| Formula | Space group | System | lab value | Functional | Computed band gap [eV] |
|---|---|---|---|---|---|
| AlNi2Nb(110) | P4/mmm | 17.6-Å-thick slab | bulk AlNi2Nb (Fm-3m): band gap = 0 eV (a metal, no gap) | HSE06 hybrid DFT | 0.00 |
| AgPdZrMg(110) | F-43m | 13.9-Å-thick slab | - | DFT (PBEsol) | 0.00 |
| CrCoAs2(100) | Pmn21 | 5.2-Å-thick slab | - | HSE06 hybrid DFT | 0.00 |
| In2Zr4N | I41/amd | - | - | r2SCAN+D3(BJ)-ATM+SOC | 0.00 |